## ordered Ga0.75Al0.25P in P3m1, trigonal
HSE06 results
computed band gap: 2.22 eV

## half-Heusler SnAuMg
TPSS results
computed band gap: 0.00 eV

## PtMo in Pmma, orthorhombic, (010) biaxial strain, ε = +2.25%
PBEsol results
computed band gap: 0.00 eV

## BeZnSeTe in P3m1, -1.5% biaxial strain in the (0001) plane
HSE06@PBE results
computed band gap: 2.27 eV

## A15 IrNb3
r2SCAN results
computed band gap: 0.00 eV
lab value: band gap = 0 eV (a metal, no gap)

## rutile SnO2 in P42/mnm, tetragonal, (001) biaxial strain, ε = +3%
HSE06@PBE results
computed band gap: 2.46 eV
lab value: unstrained SnO2 (P42/mnm): band gap = 3.6 eV (300 K, optical)

## chlorargyrite (AgCl)
r2SCAN results
computed band gap: 1.42 eV
lab value: band gap = 3.0 eV

## half-Heusler ScAuSn in F-43m
PBEsol results
remark: doubtful: the gap is so narrow that the bands may be crossed or inverted
computed band gap: 0.14 eV

## rhombohedral Al4C3, uniaxial strain ε = +2.25% along [0001]
HSE06 results
computed band gap: 2.11 eV
lab value: unstrained Al4C3 (R-3m): band gap = 2.3 eV (single crystal, optical absorption)

## NiHfSi in F-43m, cubic, under 8 GPa pressure
HSE06 results
computed band gap: 0.98 eV

## rock-salt KI
GW (G0W0 from PBE) results
computed band gap: 6.05 eV
lab value: band gap = 6.17 eV

## PbGaY in F-43m, cubic
LDA results
computed band gap: 0.00 eV